Computed values

Ba2CoO4 (C2/m) | r2SCAN+U | largest atomic moment 2.96 μB | magnetisation 0.00 T | lead of parallel spins over the best other order -20 meV per magnetic atom [measured: Ba2CoO4 (P21/c): ordered moment 2.69 μB (for Co, at 5 K, by neutron diffraction, on a single crystal)]
KAuTe (#187) | DFT (r2SCAN) | volume 32 Å³ per atom [measured: KAuTe (P63/mmc): volume 30.36 Å³/atom (diffraction)]